At the r2SCAN+rVV10 level, triclinic Cs8K8Pb15RuCl48 (#2) shows a net spin moment of 0.00 μB/atom. According to DFT-PBEsol, a (10-14)-oriented rhombohedral ordered Zr0.5Ti0.5N surface (#166) has a work function φ of 2.59 eV. At the DFT-r2SCAN level, rhombohedral Ni7InS16 (#148) shows an atomic volume of 16.0 Å³ per atom. At the DFT-r2SCAN level, SrHf7O15 (P-1) shows an E_form of -3.70 eV atom⁻¹. At the DFT-r2SCAN level, monoclinic Sc3Hf4N8 (#12) shows an elongation of the Wulff polyhedron of 1.04, an ECS flatness of 1.01, an area-averaged γ of the equilibrium crystal shape (ECS) of 1.39 J m⁻², a formation energy of a 5-nanometer particle of -1.803 eV atom⁻¹ and a degree of sphericity of the equilibrium crystal habit of 0.81. According to DFT-r2SCAN, hexagonal Sc6FeTe2 (#189) has a theoretical density of 4.86 g/cm^3, an E_hull (compound itself excluded from the hull) of -5 meV/atom, a cohesive energy of 4.36 eV atom⁻¹ and a density of states at the Fermi level of 0.85 per eV per atom. At the DFT-r2SCAN level, monoclinic Ga2Si2O7 (#14) shows an E_form of -2.55 eV atom⁻¹. According to DFT-r2SCAN, monoclinic Na3GaS3 (#14) has an atomic volume of 22.2 Å³ per atom. At the r2SCAN+rVV10 level, orthorhombic Pd3Se (#63) shows an atomic volume of 16.3 Å³ per atom. At the r2SCAN+rVV10 level, a (2-1-12)-oriented trigonal ordered KTe0.5S1.5 surface (#147) shows a specific surface energy of 0.33 J m⁻². At the r2SCAN+D4 level, a (20-1)-oriented monoclinic AlC4N2H4Br3 surface (#15) shows a specific surface energy of 0.18 J m⁻². At the DFT-r2SCAN level, MnFeB2 (P21/m) shows an E_form of -0.36 eV atom⁻¹. At the rev-vdW-DF2 level, trigonal InGaTe (#156) shows an atomic volume of 28.4 Å³ per atom. According to a hydrogen-like model (on r2SCAN+rVV10's band mass), Zn_{Al} in rhombohedral AlGeSe (#166) (remark: a hydrogen-like estimate) has an acceptor ionization energy of 0.06 eV and a min(ET − EV, EC − ET) for the deepest defect level of 0.06 eV. At the DFT-r2SCAN level, hollandite KCr4O8 shows a modulus of elasticity in shear of 59 GPa and an E-modulus of 158 GPa. At the DFT-r2SCAN level, SrHfAs2 (R-3m) shows a modulus of elasticity in shear of 51 GPa and an E-modulus of 124 GPa. According to DFT-r2SCAN, cubic ScZr3N (#221) has an average energy of a set of vacancies of 2.47 eV. According to DFT-r2SCAN, orthorhombic Ca2Nd2NiMnO8 (#67) (remark: 4f levels left out) has a computed electronic band gap of 0.00 eV. In the lab, SrY2O4 (Pnma) shows a volume of 14.58 Å³/atom (diffraction). At the DFT-r2SCAN level, orthorhombic strontium yttrate (#62) shows an atomic volume of 14.6 Å³ per atom. At the r2SCAN, for its lowest face level, monoclinic Ti2V3C4 (#12) shows an E_surf of 1.81 J m⁻² and a work function of 4.03 eV. At the the study of adsorption in BEEF-vdW (on RPBE's structures) level, the (221) surface of Mo2RuB2 (Pnnm) shows a Bayesian error estimate σ for the adsorption energy of hydrogen (BEEF-vdW) of 0.06 eV. According to DFT-r2SCAN, monoclinic Ba8In8O19 (#8) has an atomic volume of 17.4 Å³ per atom. According to DFT-PBEsol, trigonal Hf36CuSn18P17 (#164) has a theoretical density of 10.56 g/cm^3, an E_hull (compound itself excluded from the hull) of 66 meV/atom and a density of states at the Fermi level of 0.58 per eV per atom. At the DD-RSH-CAM with spin-orbit coupling level, tetragonal ordered Hg0.5Zn0.5Te (#115) shows a computed electronic band gap of 0.97 eV.